Computed values

r2SCAN gives KNa₂PO₃S [Cm] (-0.5% (001) biaxial strain) a calculated energy band gap of 4.71 eV.

AM05 predicts that Ca₂HfZrP₄ [P2/m] has a calculated energy band gap of 0.00 eV.

r2SCAN predicts that Ru₄NiRh₃P₄ [P4̄3m] has a calculated energy band gap of 0.00 eV.

r2SCAN+rVV10 predicts that ScGe2SbSe5 [Cm] (remark: doubtful) has a calculated energy band gap of 0.75 eV.

MVS gives K₂AlInO₄ [P2/m] a calculated energy band gap of 3.91 eV.

PBEsol+SOC gives Ti₄Al [I4/m] (lattice parameters set to Zr₄Al values) a calculated energy band gap of 0.00 eV.

DD-PBE0 predicts that Bi₂In₂S₅O [P1] (-0.75% (010) biaxial strain) has a calculated energy band gap of 1.83 eV.

HSE06+D3(BJ) predicts that InGaS₃ [P2₁/m] has a calculated energy band gap of 2.81 eV. Measurements on InGaS3 (P61) find a band gap of 2.73 eV (imaging spectroscopic ellipsometry).